Simulation summary

Crystal & Symmetry & System & Functional & Remark & Mean atomic volume [A^3/atom] & experimental value \\
\hline
triclinic Ga$_3$Al$_3$AsP$_5$ & P1, No. 1 & at 1.5 GPa & GFN1-xTB (tight binding) & - & 21.5 & - \\
HfTaSi2 & Immm & - & PBEsol & - & 16.2 & - \\
alpha-SnO & - & +1.5% biaxial strain in the (001) plane & PBE+D3(BJ) & - & 17.8 & unstrained SnO (P4/nmm): volume = 17.48 Å³/atom (diffraction) \\
orthorhombic In$_4$GaP$_4$As & Imm2, No. 44 & - & MACE-MPA-0 (machine-learned potential) & - & 26.0 & - \\
SrZrFe4 & F-43m & no spin & PBE & - & 15.1 & - \\
monoclinic Sc$_2$InN$_3$ (scandium indium nitride) & C2/m, No. 12 & - & PBE & - & 12.0 & - \\
B2 FeAl & - & -2% uniaxial strain along [001] & PBE & - & 11.8 & unstrained FeAl (Pm-3m): volume = 12.32 Å³/atom (diffraction) \\
NbV3O8 & Cm & - & PBEsol & - & 11.7 & - \\
Mo2SSe3 & P3m1 & -1.5% biaxial strain in the (0001) plane & GFN1-xTB (tight binding) & doubtful: it relaxed to a cell whose proportions differ from the given one's by over 8% & 19.1 & - \\
HfMoP2 & Imm2 & -1.6% uniaxial strain along [001] & PBE & - & 16.0 & - \\
trigonal ordered GaP$_{0.5}$As$_{0.5}$ & P3m1, No. 156 & - & r²SCAN+D3(BJ) & - & 21.2 & - \\
tetragonal Mg$_2$B (magnesium boride) & P4$_2$/mnm, No. 136 & - & PET-MAD-S 1.6 (machine-learned potential) & - & 17.9 & - \\
monoclinic ordered Ge$_{0.5}$Sn$_{2.5}$N$_4$ & Pm, No. 6 & - & PET-OMat-S+D3(BJ) (machine-learned potential) & - & 15.6 & - \\
rhombohedral Zr$_3$Si$_3$N$_8$ & R3, No. 146 & - & r2SCAN & - & 11.8 & - \\
monoclinic Ag$_2$Cu$_3$AuSn$_2$ intermetallic & Pm, No. 6 & -1% biaxial strain in the (001) plane & PBE & - & 16.9 & - \\
tetragonal NaLaHf$_2$O$_6$ (sodium lanthanum hafnium oxide) & P4/mmm, No. 123 & - & SevenNet-l3i5 (machine-learned potential) & - & 13.8 & - \\
orthorhombic CoCuSi$_2$ (cobalt copper silicide) & Pmn2$_1$, No. 31 & - & PBE & - & 12.6 & - \\
rhombohedral NbW intermetallic & R$\bar{3}$m, No. 166 & at 12 GPa & PET-MAD-S 1.6 (machine-learned potential) & - & 16.3 & - \\
triclinic Ga$_4$AlAsPSb$_3$ & P1, No. 1 & - & PBE & - & 26.6 & - \\
tetragonal ordered CdS$_{0.5}$Se$_{0.5}$ & P$\bar{4}$m2, No. 115 & -1% uniaxial strain along [100] & PBEsol & - & 26.1 & - \\
rhombohedral Tl$_3$AsS$_3$ & R3m, No. 160 & - & MACE-MPA-0 (machine-learned potential) & - & 28.7 & volume = 26.41 Å³/atom (diffraction) \\
cubic CsNaSe (cesium sodium selenide) & F$\bar{4}$3m, No. 216 & - & SCAN & - & 40.3 & CsNaSe (P4/nmm): volume = 33.56 Å³/atom (diffraction) \\
orthorhombic AgCd$_2$InS$_4$ (silver cadmium indium sulfide) & Pmn2$_1$, No. 31 & - & PET-MAD-S 1.6 (machine-learned potential) & - & 25.0 & - \\
cubic Au$_3$Zn intermetallic & Pm$\bar{3}$m, No. 221 & - & PET-OMat-S (machine-learned potential) & - & 17.2 & Au3Zn (Cmce): volume = 16.26 Å³/atom (diffraction) \\